Simulation summary

Calculations on orthorhombic Ga₂Al₂B₃N₇ (space group Imm2) with SevenNet-0 (machine-learned potential) yield a formation energy of -0.82 eV/atom.
In the lab, CdSiO3 (P21/c) shows a volume of 12.62 Å³/atom (293 K, diffraction). With MACE-MPA-0 (machine-learned potential), we obtain for rhombohedral CdSiO₃ (space group R3̄c) a volume of 9.5 Å³/atom.
Calculations on monoclinic AuBiTe (space group C2/c) (+2.4% equibiaxial strain in (001), other strain components zero) with HSE06 hybrid DFT yield a calculated band gap of 0.53 eV.
Calculations on hexagonal TiCu₃Al₂ (space group P6₃/mmc) with SevenNet-0 (machine-learned potential) yield an elastic constant C44 of 8.44 GPa, a Poisson's ratio (Hill average) of 0.446, a longitudinal speed of sound in a polycrystal of 4.957 km/s, a transverse speed of sound in a polycrystal of 1.547 km/s and an elastic Debye temperature of 219.1 K.
With HSE06 hybrid DFT, we obtain for orthorhombic Ag₂ZnAlTe₄ (space group Aem2) a calculated band gap of 0.00 eV.
With r2SCAN meta-GGA, we obtain for monoclinic Ni₂V₂O₇ (space group C2/c) (remark: not the ground state) a magnetic moment of 0.36 μB/atom.
With r2SCANh, we obtain for Sb4Ta2O11 (space group P-1) (+1.5% biaxial strain in the (001) plane) a calculated band gap of 3.75 eV.
Calculations on La3Ni2S6 (space group I4/mmm) (+2.4% biaxial strain in the (001) plane) with rMS-RPBEl yield a density of states within about 0.4 eV of the Fermi level of 0.462 states/eV per atom.
Calculations on orthorhombic MgZn₂S₃ (space group C222) with DFT (PBEsol) yield a volume of 20.3 Å³/atom.
With DFT-LDA, we obtain for Ni3In (space group P63/mmc) a density of states within about 0.2 eV of the Fermi level of 1.407 states/eV per atom and a largest spin moment on one atom of 0.000 μB.
Calculations on orthorhombic RbAu₂PSe₄ (space group I222) with HSE06 hybrid DFT yield a calculated smallest direct gap of 2.282 eV and a hole mass (harmonic mean over directions) of 0.663 m_e.
With r2SCAN+SOC, we obtain for PtPdAuGa (space group P4mm) a volume of 15.3 Å³/atom.
Calculations on monoclinic LuNbSe₄ (space group C2/c) (+1% equibiaxial strain in (001), other strain components zero) with r2SCAN meta-GGA yield a mean distance to the nearest neighbour of 2.574 Å, a shortest distance from Se to its first shell of neighbours of 2.445 Å and a longest distance from Se to its first shell of neighbours of 2.994 Å.
Calculations on hexagonal Hf₄GaC₂Te (space group P6̄m2) with rMS-RPBEl yield a density of states within about 0.2 eV of the Fermi level of 0.208 states/eV per atom.
In experiments on YNiO3 (monoclinic distorted perovskite, insulating state, P21/c), the ordered moment is 1.4 μB (powder, for Ni). With r2SCAN meta-GGA, we obtain for orthorhombic YNiO₃ perovskite a density of states within about 0.4 eV of the Fermi level of 0.127 states/eV per atom, a spin polarisation near the Fermi level of 98.10 % and a largest spin moment on one atom of 0.940 μB.
Calculations on rhombohedral InScZnO₄ (space group R3m) with r2SCAN meta-GGA yield a formation energy of -2.45 eV/atom.
With PBEsol+DMFT, we obtain for Hf2Ti2BiSb (space group I4mm) a largest lasting moment of a d shell in the paramagnet of 0.268 μB, a largest instantaneous moment of a d shell of 1.676 μB and a mass enhancement of the quasiparticles of 1.239.
Calculations on NaBiTi2O6 (space group C2/c) with r2SCAN meta-GGA yield a bulk modulus of 51 GPa.
With DFT (PBEsol), we obtain for PdPt4 (space group C2/m) (+1% uniaxial strain along [010]) a density of states within about 0.2 eV of the Fermi level of 1.830 states/eV per atom, an energy relative to the unstrained cell of 0.824 meV/atom and a uniaxial stress, positive in tension of 1.662 GPa.
With DFT (PBEsol), we obtain for monoclinic HfNbCoSi₂ (space group C2/m) ((010) biaxial strain, ε = -3%) a density of states within about 0.2 eV of the Fermi level of 0.576 states/eV per atom, an energy relative to the unstrained cell of 26.95 meV/atom and a mean in-plane stress, positive in tension of -10.22 GPa.
With DFT (PBEsol), we obtain for hexagonal BaLiSi (space group P6₃/mmc) a density of states within about 0.2 eV of the Fermi level of 1.519 states/eV per atom, a shear modulus (Hill average) of 6.40 GPa, a Young's modulus (Hill average) of 17.88 GPa, an elastic constant C11 of 50.77 GPa, an elastic constant C12 of 23.83 GPa and an elastic constant C13 of 25.06 GPa.
Calculations on monoclinic Sc₄Sb₂Se₉ (space group Cm) with MS-PBEl yield a hole mass (harmonic mean over directions) of 0.944 m_e.
With r2SCAN+D3(BJ), we obtain for C3H5N5 (space group P21/c) (at 1 GPa) a lattice constant a of 6.946 Å, a lattice constant b of 6.681 Å, a lattice constant c of 9.711 Å, a density of 1.727 g/cm³, a mean distance to the nearest neighbour of 1.165 Å and a shortest distance from H to its first shell of neighbours of 1.026 Å.
With HSE06 hybrid DFT, we obtain for hexagonal Mg₄Pt₂GaPb (space group P6̄m2) a calculated band gap of 0.00 eV.